TaNb2C3 in P-6m2 / LDA / ΔEf -0.24 eV per atom
MgZnO2 in Cm, Cm order with 44% unlike pairs / RPBE / average volume per atom 12.8 Å³/atom
IrNi2Cu2 in I4/mmm / r2SCAN (remark: doubtful: it includes the strain energy of another functional's geometry) / ΔEf 0.15 eV per atom
w-boron nitride, -0.8% biaxial strain in the (10-10) plane / r2SCAN+D3(BJ)-ATM / average volume per atom 5.8 Å³/atom [experiment: unstrained BN (F-43m): volume 5.91 Å³/atom (diffraction)]
HfSSe in P3m1 / PET-MAD-S 1.6+D3(BJ) (machine-learned potential) / bulk modulus B 38 GPa
CaF2-type nickel disilicide, -1.5% uniaxial strain along [001] / GFN1-xTB (tight binding) / strain-induced change in total energy 0.302 meV atom⁻¹ / σ_uniaxial (tensile > 0) -0.335 GPa
AuGaBr4 in Cmmm / r2SCAN+rVV10 / calculated band-gap energy 0.00 eV
YSc4AlN6 in Cm / SevenNet-0+D3(BJ) (machine-learned potential) (remark: without LO-TO splitting) / highest Γ-point phonon frequency 723 cm⁻¹